| Compound | Symmetry | Theory | Cell volume per atom [Å³ per atom] | experiment |
|---|---|---|---|---|
| C14H14O2S2 | C2/c | r2SCAN+rVV10 | 9.6 | - |
| IrH2Cl6 | C2/c | r2SCAN+rVV10 | 21.4 | - |
| U3Ni4Si4 | Immm | r²SCAN | 16.6 | - |
| CoNi5Ga2 | Pbam | r²SCAN | 11.2 | - |
| NaHgI | I4/mmm | r2SCAN+rVV10 | 31.5 | - |
| CsCl-type LiAu | Pm-3m | r²SCAN | 14.8 | - |
| Zr4FeNiAs2 | Pm | r²SCAN | 17.9 | - |
| ZrPd6Au | P4/mmm | r²SCAN | 15.8 | - |
| Ca2MgAu2 | C2/m | r²SCAN | 24.8 | - |
| RbK2CeI6 | R3 | r2SCAN+U | 51.2 | - |
| Cs3Tm2YS6 | C2/m | r2SCAN+rVV10 | 28.0 | - |
| Cs3SbSe3 | P2_13 | r2SCAN+rVV10 | 41.8 | volume 42.44 Å³/atom (diffraction) |
| Zn2InGa4 | Immm | r²SCAN | 18.3 | - |
| BaCaPdAu | R3m | r²SCAN | 29.0 | - |
| Ti4InC2Te | P-6m2 | r²SCAN | 15.1 | - |
| Cs2VO4H | Cmc2_1 | r²SCAN | 21.5 | - |